Task: estimate the GFN1-xTB (tight binding) result for B<sub>6</sub>N<sub>5</sub>P (R3) ((0001) plane strained biaxially by -2.4%) (remark: doubtful).
Answer: average electron effective mass 1.00 m₀

Q: What does PBE+D3 give for HgPBr (Cm)?
A: The electronic density of states near the Fermi level (within about 0.2 eV) is 0.119 states/eV per atom.

Experimentally, LiAg3O2 (Ibam) has a volume of 14.10 Å³/atom (diffraction).
Task: estimate the SevenNet-l3i5+D3(BJ) (machine-learned potential) result for LiAg<sub>3</sub>O<sub>2</sub> (Ibam).
Answer: V/N 14.0 Å^3/atom

Q: What does MACE-MPA-0 (machine-learned potential) give for double perovskite Ba<sub>2</sub>MgMoO<sub>6</sub>?
A: The V/N is 13.8 Å^3/atom.

Task: estimate the HSE06@PBE result for ZrHfSe4 (P-4m2).
Answer: calculated smallest direct gap 1.252 eV

Q: What does DFT-LDA give for Mg<sub>2</sub>TiGeO<sub>6</sub> (R3) (under uniaxial strain of +0.8% in the [0001] direction)?
A: The direction-averaged hole mass m<sub>h</sub> (harmonic mean) is 1.484 m₀.

Task: estimate the r2SCAN meta-GGA result for HfTiVN<sub>3</sub> (P3m1).
Answer: V/N 10.0 Å^3/atom

Q: What does EAM (force field) give for TiW (Cmmm) (under uniaxial strain of -3% in the [010] direction)?
A: The strain energy E<sub>s</sub> is 11.89 meV/atom and the uniaxial stress σ (positive in tension) is -7.524 GPa.